Benchmark for NdAlO3 perovskite (R-3c)

### Lattice constant c
| source | value | notes |
|---|---|---|
| B3LYP | 13 Å | calculated |
| r2SCANh | 12.88 Å | calculated |
| r2SCAN+D4 | 12.88 Å | calculated |
| DFT-LDA | 12.74 Å | calculated |
| PBE0 | 12.89 Å | calculated |
| HSEsol | 12.79 Å | calculated |
| HSE06 hybrid DFT | 12.88 Å | calculated |
| revPBE | 13.1 Å | calculated |
| revPBE+D3 | 12.91 Å | calculated |
| DFT (PBE) | 13.01 Å | calculated |
| HSE06+D3 | 12.77 Å | calculated |
| r2SCAN0 | 12.84 Å | calculated |
| DFT (PBEsol) | 12.85 Å | calculated |
| r2SCAN meta-GGA | 12.91 Å | calculated |
| expt. | 12.999 Å | trigonal |
| expt. | 12.929 Å | neutron powder diffraction |
| expt. | 12.996 Å | diffraction |
| expt. | 12.916 Å | powder XRD |

### Formation energy
| source | value | notes |
|---|---|---|
| HSE06 hybrid DFT | -3.399 eV/atom | calculated |
| r2SCAN+D4 | -3.638 eV/atom | calculated |
| RPBE | -3.011 eV/atom | calculated |
| DFT (PBE) | -3.216 eV/atom | calculated |
| PBE+D3 | -3.334 eV/atom | calculated |
| DFT-LDA | -3.66 eV/atom | calculated |
| r2SCAN+U | -3.666 eV/atom | calculated |
| PBE0 | -3.428 eV/atom | calculated |
| r2SCANh | -3.615 eV/atom | calculated |
| B3LYP | -3.559 eV/atom | calculated |
| r2SCAN meta-GGA | -3.577 eV/atom | calculated |
| HSEsol | -3.52 eV/atom | calculated |
| HSE06+D3 | -3.534 eV/atom | calculated |
| DFT (PBEsol) | -3.37 eV/atom | calculated |
| expt. | -1794.1 kJ/mol, or -3.7189 eV/atom | formation enthalpy, perovskite, 298 K |

### Lattice constant a
| source | value | notes |
|---|---|---|
| HSE06 hybrid DFT | 5.328 Å | calculated |
| r2SCAN+D4 | 5.323 Å | calculated |
| revPBE+D3 | 5.346 Å | calculated |
| DFT (PBEsol) | 5.3 Å | calculated |
| r2SCAN0 | 5.303 Å | calculated |
| PBE+D3 | 5.347 Å | calculated |
| r2SCAN meta-GGA | 5.335 Å | calculated |
| HSE06+D3 | 5.281 Å | calculated |
| RPBE | 5.429 Å | calculated |
| DFT-LDA | 5.277 Å | calculated |
| DFT (PBE) | 5.359 Å | calculated |
| r2SCANh | 5.323 Å | calculated |
| B3LYP | 5.377 Å | calculated |
| PBE0 | 5.328 Å | calculated |
| expt. | 5.321 Å | powder XRD |
| expt. | 5.319 Å | rhombohedral, hexagonal cell |
| expt. | 5.322 Å | - |

### Volume
| source | value | notes |
|---|---|---|
| HSE06+D3 | 10.28 Å³/atom | calculated |
| DFT (PBE) | 10.78 Å³/atom | calculated |
| HSEsol | 10.33 Å³/atom | calculated |
| r2SCAN meta-GGA | 10.61 Å³/atom | calculated |
| r2SCAN0 | 10.43 Å³/atom | calculated |
| DFT-LDA | 10.24 Å³/atom | calculated |
| revPBE+D3 | 10.65 Å³/atom | calculated |
| r2SCAN+U | 10.61 Å³/atom | calculated |
| r2SCAN+D4 | 10.54 Å³/atom | calculated |
| DFT (PBEsol) | 10.42 Å³/atom | calculated |
| BLYP | 11.2 Å³/atom | calculated |
| PBE0 | 10.56 Å³/atom | calculated |
| HSE06 hybrid DFT | 10.55 Å³/atom | calculated |
| PET-OMat-S (machine-learned potential) | 10.86 Å³/atom | calculated |
| expt. | 10.69 Å³/atom | diffraction |

### Thermal expansion at 300 K
| source | value | notes |
|---|---|---|
| r2SCAN meta-GGA | 8.3 10⁻⁶/K | calculated |
| r2SCAN, quasi-harmonic to first order | 8 10⁻⁶/K | calculated |
| expt. | 10 10⁻⁶/K | trigonal, single crystal |

### Lattice thermal conductivity at 300 K
| source | value | notes |
|---|---|---|
| Boltzmann equation in r2SCAN | 7.81 W/(m K) | calculated |
| Boltzmann equation in the hybrid HSE06 | 6.63 W/(m K) | calculated |
| r2SCAN meta-GGA | 7.8 W/(m K) | calculated |
| expt. | 7.5 W/(m K) | thermal conductivity, 295 K |

### Density
| source | value | notes |
|---|---|---|
| DFT (PBEsol) | 6.987 g/cm³ | calculated |
| r2SCAN+U | 6.86 g/cm³ | calculated |
| DFT (PBE) | 6.753 g/cm³ | calculated |
| HSE06 hybrid DFT | 6.9 g/cm³ | calculated |
| r2SCAN meta-GGA | 6.86 g/cm³ | calculated |
| r2SCAN+rVV10 | 6.92 g/cm³ | calculated |
| expt. | 6.89 g/cm³ | perovskite, from unit-cell volume |

### Static dielectric constant
| source | value | notes |
|---|---|---|
| r2SCAN meta-GGA | 23.5 | calculated |
| PBE0 | 23.6 | calculated |
| DFT (PBE) | 27.3 | calculated |
| revPBE | 29.8 | calculated |
| PBE+D3 | 24.5 | calculated |
| r2SCAN+D4 | 22.9 | calculated |
| HSE06+D3 | 21.2 | calculated |
| HSEsol | 22.2 | calculated |
| DFT-LDA | 22.8 | calculated |
| HSE06 hybrid DFT | 23.9 | calculated |
| revPBE+D3 | 24 | calculated |
| r2SCAN+rVV10 | 22.4 | calculated |
| DFT (PBEsol) | 24.5 | calculated |
| BLYP | 30.4 | calculated |
| expt. | 22.3 | perovskite, at microwave frequency |
| expt. | 22.5 | rhombohedral, microwave frequencies |
| expt. | 21.9 | powder, dielectric measurement at 5 MHz |